Simulation summary

FeSnPb2O6 (space group R-3), ordered R-3 structure with 0% unlike-atom pairs by rVV10 => net moment 0.20 μB per atom
Fe7InN2 (space group Fm-3m), biaxial ε∥ = +1.5%, (001) plane by r2SCAN (remark: doubtful) => net moment 1.73 μB per atom
KNaNpCl6 (space group Cm) by PBEsol => net moment 0.33 μB per atom
UMn2Ge2 (space group I4/mmm) by r2SCAN => net moment 2.07 μB per atom [experiment: saturation moment per atom 1.23 μB (single crystal, pulsed-field magnetisation along the easy c axis)]
CoGa2O6 (space group Pnnm), ferromagnetic configuration by BEEF-vdW => net moment 0.33 μB per atom
YCrPt6 (space group P4/mmm) by HSE06 => net moment 0.26 μB per atom
Fe2O3 (space group Ia-3) by AM05 => net moment 1.56 μB per atom [experiment: Fe2O3 (maghemite): saturation moment per atom 0.472 μB (powder)]
VBO3 (space group R-3) by r2SCAN (remark: not the ground state) => net moment 0.00 μB per atom [experiment: VBO3 (R-3c): saturation moment per atom 0.362 μB (single crystal, static magnetisation)]
Ti2Fe2Ir2SnAl (space group P-4m2), -1% axial strain in the [110] direction by SCAN+rVV10 => net moment 0.13 μB per atom
LaCrO3 (space group Imma) by vdW-DF-C09 => net moment 0.00 μB per atom
Mg5MnS6 (space group C2/m) by revTPSS => net moment 0.42 μB per atom
Rb2KCrI6 (space group P-3m1) by HSE06 => net moment 0.30 μB per atom
NdOI (space group P4/nmm) by rVV10+SOC => net moment 0.99 μB per atom
TiVO4 (space group I4_1md), +2% axial strain in the [100] direction by HSE06 => net moment 0.17 μB per atom
FeRhAu (space group P4/nmm) by PBEsol+SOC => net moment 0.97 μB per atom
EuLi4P3 (space group P4/mmm) by r2SCAN => net moment 0.81 μB per atom